compound; space group; case; method; result; expt.
As₄OSe₄Te; Cm, No. 8; -; PBE+D3(BJ); "density 5.538 g/cm³; mean distance to the nearest neighbour 2.419 Å; lattice constant a 19.12 Å; lattice constant b 3.751 Å; lattice constant c 6.410 Å; β of the conventional cell 98.04 °"; -
ScYN₂; R3̄m, No. 166; -; DFT (r2SCAN); "density 5.150 g/cm³; mean distance to the nearest neighbour 2.343 Å; lattice constant a 3.330 Å; lattice constant c 32.61 Å; mean distance from the Y site to its 6 nearest neighbours 2.400 Å"; -
Sr2SnZrO6; P4/mmm; -; DFT (PBEsol); "density 5.806 g/cm³; mean distance to the nearest neighbour 2.212 Å; lattice constant a 5.781 Å; lattice constant c 4.117 Å; mean distance from the Sn site to its 6 nearest neighbours 2.041 Å"; -
InB₃N₄; P6̄m2, No. 187; -; rVV10; "density 3.328 g/cm³; mean distance to the nearest neighbour 1.716 Å; lattice constant a 2.971 Å; lattice constant c 13.27 Å; mean distance from the In site to its 3 nearest neighbours 1.716 Å"; -
In₆AlP₇; R3m, No. 160; -; DFT (PBE); "density 4.324 g/cm³; mean distance to the nearest neighbour 2.532 Å; lattice constant a 4.167 Å; lattice constant c 71.48 Å; mean distance from the In site to its 4 nearest neighbours 2.567 Å"; -
HfPI; P3m1; -; PBE+D3(BJ); "density 7.146 g/cm³; mean distance to the nearest neighbour 2.675 Å; lattice constant a 3.801 Å; lattice constant c 6.245 Å; mean distance from the Hf site to its 3 nearest neighbours 2.511 Å"; -
SrTl₂; P6₃/mmc, No. 194; -; DFT (PBEsol); "density 9.009 g/cm³; mean distance to the nearest neighbour 3.154 Å; lattice constant a 5.102 Å; lattice constant c 8.118 Å; mean distance from the Sr site to its 14 nearest neighbours 3.658 Å"; a = 5.074, c = 8.217 Å (powder, diffraction)
spinel MnRh₂O₄; -; +1.2% biaxial strain in the (001) plane; DFT (PBEsol); "density 6.868 g/cm³; mean distance to the nearest neighbour 2.030 Å; shortest distance from Rh to its first shell of neighbours 2.043 Å; longest distance from Rh to its first shell of neighbours 2.051 Å; strain normal to the (001) plane -1.539 %"; -